Calculated properties

wurtzite InP, +2% [0001] uniaxial strain
functional: GW (G₀W₀@PBE)
computed band gap: 0.96 eV
measured: InP (P63mc): band gap = 1.42 eV (nanostructure, 300 K, photoluminescence)

CuAu-ordered GaAs0.5P0.5, biaxial ε∥ = +1%, (001) plane
functional: PBE0@PBE
computed band gap: 2.09 eV
measured: unstrained GaAs0.5P0.5 (alloy, F-43m): band gap = 2.05 eV

cesium niobium fluoride (CsNbF6) (R-3), under uniaxial strain of -1.5% in the [0001] direction, other dimensions fixed
functional: HSE06@PBE
computed band gap: 8.26 eV

titanium tungsten oxide (TiWO5) (I4mm)
functional: PBE0
computed band gap: 2.73 eV

cesium nickel chloride (CsNiCl3) (P6_3/mmc), +1.2% [0001] uniaxial strain
functional: r2SCANh
computed band gap: 3.67 eV
measured: unstrained CsNiCl3 (P63/mmc): optical gap = 3.51 eV (powder, diffuse reflectance)

scandium tin oxide (Sc2Sn2O7) (Fd-3m), at a pressure of 12 GPa
functional: HSEsol
computed band gap: 4.71 eV

ordered Sn0.75Si0.25O2 (R-3), lattice parameters set to Sn3GeO8 values
functional: HSE06@PBE
computed band gap: 1.91 eV

Mg2Cd4SeTe5 (Pmm2)
functional: PBEsol+D3(BJ)
computed band gap: 1.17 eV

KAg2AuO2 (Imm2)
functional: r2SCAN+D4
remark: doubtful: the gap is so narrow that the bands may be crossed or inverted
computed band gap: 0.13 eV

ordered Ga0.5Al0.5Sb (F-43m)
functional: DFT (LDA)
computed band gap: 0.29 eV

Ge3Si (P3m1), +1.5% biaxial strain in the (0001) plane
functional: DFT (LDA)
computed band gap: 0.00 eV

antiperovskite NiFe3N
functional: optB88-vdW
computed band gap: 0.00 eV

cubic PbTiO3 (Pm-3m)
functional: WC
computed band gap: 1.62 eV

bcc Cr
functional: AM05
computed band gap: 0.00 eV
measured: band gap = 0 eV (bcc, a metal, no gap)

Sc2PtCdZn2 intermetallic (Amm2), +1.2% shear deformation between [100] and [010]
functional: DFT (PBEsol)
computed band gap: 0.00 eV

gold scandium chloride (AuScCl4) (C2/m), at a pressure of 6 GPa
functional: GW (G₀W₀@PBE)
computed band gap: 2.54 eV

potassium yttrium tin oxide (KYSn2O6) (Amm2), relaxed from orthorhombic Amm2
functional: DFT (r2SCAN)
computed band gap: 2.25 eV

ordered Sn0.5Ge0.5 (R3m), biaxial ε∥ = +3%, (0001) plane
functional: DFT (PBE)
computed band gap: 0.00 eV

Ti2AgAl intermetallic (P4/mmm), lattice parameters set to Ti2RuAl values
functional: DFT (LDA)
computed band gap: 0.00 eV

FeSi-type OsSi (P213)
functional: GW (G₀W₀@PBE)
computed band gap: 0.87 eV
measured: band gap = 0.34 eV (direct)

calcite-type GaBO3
functional: AM05
computed band gap: 3.94 eV

ordered Ge0.125Si0.875 (Cm), starting from the monoclinic Cm structure
functional: DFT (LDA)
computed band gap: 0.53 eV

zinc-blende MnSe (F-43m)
functional: DFT (PBEsol)
remark: not the ground state
computed band gap: 0.00 eV
measured: MnSe (F-43m): band gap = 3.4 eV (film)

cubic BaCl2 (Fm-3m)
functional: DFT (LDA)
computed band gap: 5.32 eV